Simulation summary

Within PBEsol on HSE06 bands + SOC, w-InN is found to have an electron mobility at 300 K (mean over directions) of 4975 cm²/(V s), an electron mobility at 300 K (in the basal plane) of 5226 cm²/(V s), an electron mobility at 300 K (along c) of 4475 cm²/(V s), an electron mobility at 300 K (in the strained plane, on average) of 5226 cm²/(V s), an electron mobility at 300 K (normal to the strained plane) of 4475 cm²/(V s) and a hole mobility at 300 K (mean over directions) of 52.08 cm²/(V s). In experiments on InN (P63mc), the electron mobility is 3100 cm²/(V s) (300 K, Hall mobility, relatively pure samples), the electron mobility is 3200 cm²/(V s) (wurtzite, 298 K, low doping), the electron mobility is 3300 cm²/(V s) and the hole mobility is 30 cm²/(V s) (wurtzite, 300 K). GaBPSb (space group P3m1) (-3% uniaxial strain along [0001]) was studied in PBEsol on HSE06 bands + SOC, where its electron mobility at 300 K (mean over directions) equals 267.3 cm²/(V s), its electron mobility at 300 K (along the stress) equals 84.00 cm²/(V s), its electron mobility at 300 K (across the stress, on average) equals 358.9 cm²/(V s), its hole mobility at 300 K (mean over directions) equals 1924 cm²/(V s), its hole mobility at 300 K (along the stress) equals 893.7 cm²/(V s) and its hole mobility at 300 K (across the stress, on average) equals 2440 cm²/(V s). cubic GaSb (under 2 GPa pressure) was studied in PBEsol on HSE06 bands + SOC, where its electron mobility at 300 K (mean over directions) equals 1563 cm²/(V s) and its hole mobility at 300 K (mean over directions) equals 1081 cm²/(V s). As measured, GaSb (F-43m) at ambient pressure has a hole mobility of 1000 cm²/(V s) (300 K, handbook's upper value for pure samples). As measured, GaSb (cubic, F-43m) at ambient pressure has an electron mobility of 5000 cm²/(V s) (300 K). Within PBEsol on HSE06 bands + SOC, InAl2N3 (space group No. 156) (-3% (0001) biaxial strain) is found to have an electron mobility at 300 K (mean over directions) of 567.1 cm²/(V s), an electron mobility at 300 K (in the strained plane, on average) of 459.7 cm²/(V s), an electron mobility at 300 K (normal to the strained plane) of 781.9 cm²/(V s), a hole mobility at 300 K (mean over directions) of 21.98 cm²/(V s), a hole mobility at 300 K (in the strained plane, on average) of 32.85 cm²/(V s) and a hole mobility at 300 K (normal to the strained plane) of 0.225 cm²/(V s). wurtzite GaN was studied in PBEsol on HSE06 bands + SOC, where its electron mobility at 300 K (mean over directions) equals 1613 cm²/(V s), its electron mobility at 300 K (in the basal plane) equals 1673 cm²/(V s), its electron mobility at 300 K (along c) equals 1494 cm²/(V s), its electron mobility at 300 K (in the strained plane, on average) equals 1673 cm²/(V s), its electron mobility at 300 K (normal to the strained plane) equals 1494 cm²/(V s) and its hole mobility at 300 K (mean over directions) equals 59.94 cm²/(V s). When it is measured, the electron mobility is 900 cm²/(V s) (2H, 300 K, donor density 1e16 cm-3), the electron mobility is 1250 cm²/(V s) (wurtzite), the electron mobility is 0.12 m²/(V s) (hexagonal, 300 K) and the hole mobility is 30 cm²/(V s) (wurtzite, highest value). GaBP2 (space group No. 115) (-1% (001) biaxial strain) was studied in PBEsol on HSE06 bands + SOC, where its electron mobility at 300 K (mean over directions) equals 1231 cm²/(V s), its electron mobility at 300 K (normal to the strained plane) equals 1854 cm²/(V s), its hole mobility at 300 K (mean over directions) equals 647.3 cm²/(V s) and its hole mobility at 300 K (in the strained plane, on average) equals 597.7 cm²/(V s). Within PBEsol on HSE06 bands + SOC, rhombohedral Al4C3 is found to have an electron mobility at 300 K (mean over directions) of 250.3 cm²/(V s), an electron mobility at 300 K (in the basal plane) of 311.5 cm²/(V s), an electron mobility at 300 K (along c) of 127.7 cm²/(V s), an electron mobility at 300 K (along the stress) of 127.7 cm²/(V s), an electron mobility at 300 K (across the stress, on average) of 311.5 cm²/(V s) and a hole mobility at 300 K (mean over directions) of 22.76 cm²/(V s). Within PBEsol on HSE06 bands + SOC, BeTe (space group F-43m) (-1.6% biaxial strain in the (001) plane) is found to have an electron mobility at 300 K (mean over directions) of 539.5 cm²/(V s), an electron mobility at 300 K (in the strained plane, on average) of 436.9 cm²/(V s), an electron mobility at 300 K (normal to the strained plane) of 744.9 cm²/(V s), a hole mobility at 300 K (mean over directions) of 1186 cm²/(V s), a hole mobility at 300 K (in the strained plane, on average) of 1245 cm²/(V s) and a hole mobility at 300 K (normal to the strained plane) of 1068 cm²/(V s). When unstrained BeTe (zincblende, F-43m) is measured, the hole mobility is 20 cm²/(V s) (298 K). ordered Ge0.5Si0.5C (space group No. 160) (+2.4% (0001) biaxial strain) was studied in PBEsol on HSE06 bands + SOC, where its electron mobility at 300 K (mean over directions) equals 570.3 cm²/(V s) and its electron mobility at 300 K (in the strained plane, on average) equals 503.6 cm²/(V s). SnO2 (space group No. 164) was studied in PBEsol on HSE06 bands + SOC, where its electron mobility at 300 K (mean over directions) equals 325.9 cm²/(V s), its electron mobility at 300 K (in the basal plane) equals 369.4 cm²/(V s) and its electron mobility at 300 K (along c) equals 238.8 cm²/(V s). In the lab, SnO2 (P42/mnm) shows an electron mobility of 250 cm²/(V s) (bulk, approximate value). In the lab, SnO2 (phase not stated) shows an electron mobility of 260 cm²/(V s) (single crystal, 298 K, Hall mobility, low-conductivity CVT-grown sample). In the lab, SnO2 (rutile, P42/mnm) shows an electron mobility of 240 cm²/(V s) (single crystal, 300 K, Hall mobility). Within PBEsol on HSE06 bands + SOC, AlIn3N4 (space group P-43m) is found to have an electron mobility at 300 K (mean over directions) of 1641 cm²/(V s) and a hole mobility at 300 K (mean over directions) of 19.36 cm²/(V s). As measured, In0.75Al0.25N (alloy, P63mc) has an electron mobility of 2 cm²/(V s) (film, 8e+19 carriers per cm³). Within PBEsol on HSE06 bands + SOC, zinc-blende ZnS (space group No. 216) (under 3 GPa pressure) is found to have an electron mobility at 300 K (mean over directions) of 483.9 cm²/(V s) and a hole mobility at 300 K (mean over directions) of 55.48 cm²/(V s). Measurements on ZnS (cubic, -43m, F-43m) find an electron mobility of 165 cm²/(V s) (300 K, undoped). Measurements on ZnS (cubic, F-43m) at ambient pressure find a hole mobility of 0.001 m²/(V s) (298 K). InBPSb (space group No. 156) was studied in PBEsol on HSE06 bands + SOC, where its electron mobility at 300 K (mean over directions) equals 388.3 cm²/(V s), its electron mobility at 300 K (in the basal plane) equals 339.8 cm²/(V s), its electron mobility at 300 K (along c) equals 485.3 cm²/(V s), its hole mobility at 300 K (mean over directions) equals 707.0 cm²/(V s), its hole mobility at 300 K (in the basal plane) equals 871.6 cm²/(V s) and its hole mobility at 300 K (along c) equals 377.7 cm²/(V s). Within PBEsol on HSE06 bands + SOC, wurtzite ZnO is found to have an electron mobility at 300 K (mean over directions) of 302.4 cm²/(V s), an electron mobility at 300 K (in the basal plane) of 324.4 cm²/(V s) and an electron mobility at 300 K (along c) of 258.4 cm²/(V s). When ZnO (P63mc) is measured, the electron mobility is 200 cm²/(V s) (adamantine, 300 K, Hall mobility), the electron mobility is 150 cm²/(V s) (hexagonal, single crystal, 9.3e+16 carriers per cm³, in the basal plane, Hall mobility, hydrothermal, n-type) and the electron mobility is 170 cm²/(V s) (wurtzite, single crystal, along c, 300 K, Hall mobility). antifluorite Na2S (space group No. 225) (+1.5% (110) biaxial strain) was studied in PBEsol on HSE06 bands + SOC, where its electron mobility at 300 K (mean over directions) equals 79.61 cm²/(V s), its electron mobility at 300 K (in the strained plane, on average) equals 79.44 cm²/(V s) and its electron mobility at 300 K (normal to the strained plane) equals 79.97 cm²/(V s). ScAl2N3 (space group P3m1) (+3% uniaxial strain along [0001]) was studied in PBEsol on HSE06 bands + SOC, where its electron mobility at 300 K (mean over directions) equals 35.59 cm²/(V s), its electron mobility at 300 K (along the stress) equals 54.36 cm²/(V s), its electron mobility at 300 K (across the stress, on average) equals 26.21 cm²/(V s), its hole mobility at 300 K (mean over directions) equals 12.57 cm²/(V s), its hole mobility at 300 K (along the stress) equals 2.966 cm²/(V s) and its hole mobility at 300 K (across the stress, on average) equals 17.37 cm²/(V s).